I-Cu2WS4: calculated and measured properties

### Lattice constant a
| source | value | notes |
|---|---|---|
| rev-vdW-DF2 | 5.417 Å | calculated |
| r²SCAN+rVV10 | 5.393 Å | calculated |
| r²SCAN+D3(BJ) | 5.395 Å | calculated |
| PBE+D3(BJ) | 5.395 Å | calculated |
| expt. | 5.444 Å | powder XRD |

### Lattice constant c
| source | value | notes |
|---|---|---|
| r²SCAN+rVV10 | 10.12 Å | calculated |
| PBE+D3(BJ) | 9.812 Å | calculated |
| rev-vdW-DF2 | 10.09 Å | calculated |
| r²SCAN+D3(BJ) | 10.05 Å | calculated |
| expt. | 10.069 Å | powder XRD |

### Band gap
| source | value | notes |
|---|---|---|
| vdW-DF3-opt1 | 1.39 eV | calculated |
| HSE06 | 2.34 eV | calculated |
| DD-r²SCANH | 2.61 eV | calculated |
| r²SCAN+rVV10 | 1.61 eV | calculated |
| vdW-DF-cx | 1.45 eV | calculated |
| HSE06+D3 | 2.27 eV | calculated |
| r²SCAN-L | 1.56 eV | calculated |
| HSE06 with spin-orbit coupling | 2.31 eV | calculated |
| r²SCAN+D3(BJ) | 1.62 eV | calculated |
| LDA | 1.33 eV | calculated |
| SCAN | 1.54 eV | calculated |
| PBE | 1.38 eV | calculated |
| SG4 | 1.47 eV | calculated |
| r2SCAN | 1.73 eV | calculated |
| expt. | 2.1 eV | optical gap, roughly, at an unstated temperature, by diffuse reflectance, on a powder |